Simulation summary

Within DFT (PBEsol), PdPtSi2 in Pmn21, no. 31 is found to have a longest Si bond length in the first coordination shell of 2.824 angstrom.

BiGeNi2 in Amm2, no. 38 was studied in DFT (PBE), where its net magnetization equals 0.0 μB per atom.

SiS2-type BeI2 was studied in PBE0@PBE, where its calculated minimum direct energy gap equals 5.759 eV.

Within DFT-LDA, NiSi in Pmmn, no. 59 (+3.6% biaxial strain in the (010) plane) is found to have a lowest Γ-point phonon frequency excluding acoustic modes (imaginary reported as negative) of 180.0 cm⁻¹.

Measurements on O2Zr (Pca21) find a = 5.26, b = 5.068, c = 5.077 Å (diffraction, on the paper's own axes). Measurements on unstrained O2Zr (phase not stated) find a density of 5.68 g/cm³ (powder, 298 K). Within DFT (PBE), polar orthorhombic O2Zr (-0.8% uniaxial strain along [001]) is found to have an a-axis length of 5.333 angstrom, a b-axis length of 5.112 angstrom, a unit-cell parameter c of 5.089 angstrom, a calculated density of 5.899 g cm⁻³, an average nearest-neighbor distance of 2.077 angstrom and a minimum first-shell coordination distance d_min of Zr of 2.047 angstrom.

ordered In0.5Al0.5N in Pna21, no. 33 was studied in DFT (PBEsol) (remark: doubtful: it includes the strain energy of another functional's geometry), where its relative energy E_rel (reference: P3m1 structure) equals -100.6 meV atom⁻¹.

Within DFT (PBE), marcasite-type RuSb2 (-0.75% biaxial strain in the (100) plane) is found to have a strain energy per atom of 1.557 meV atom⁻¹ and a mean in-plane stress (negative in compression) of -1.581 GPa.

Within DFT (PBEsol), Hf2Zr3NbN6 in P3m1 (+3.6% shear strain between [1-100] and [0001]) is found to have an electronic density of states near the Fermi level (within about 0.4 eV) of 0.286 states/eV per atom, a strain energy per atom of 6.350 meV atom⁻¹ and a shear stress component of 4.968 GPa.